DFT results

The (303̄1) facet of thorium cobalt silicide ThCo₃Si₂ (P6/mmm) was studied in r2SCAN, where its surface energy γ equals 1.98 J/m^2.
The (021) facet of tungsten manganese boride W₁₅MnB₁₆ (C2) was studied in r2SCAN, where its surface energy γ equals 3.33 J/m^2.
Within r2SCAN, Y₂Bi intermetallic (I4/mmm) is found to have a modulus of elasticity in shear of 32 GPa and a Young's modulus (Y) of 79 GPa.
Within r²SCAN+rVV10, CsPI₃ (P2₁/c) is found to have a bulk modulus K of 10 GPa.
Within r²SCAN+rVV10, ZrMo31S64 (P-6m2) is found to have a formation energy per atom of -1.00 eV per atom.
Within r²SCAN+rVV10, the (101̄7) facet of scandium bismuth telluride Sc₂BiTe (R3̄m) is found to have a surface energy γ of 0.74 J/m^2.
Within optB86b-vdW, ScSbS₃ (P2₁/m) is found to have a mean atomic volume of 23.1 Å3/atom.
Within r2SCAN, the scandium nickel phosphide Sc₂Ni₁₂P₇ (P6̄) is found to have a mean atomic volume of 11.7 Å3/atom. Experiment gives it a volume of 12.20 Å³/atom (295 K, diffraction).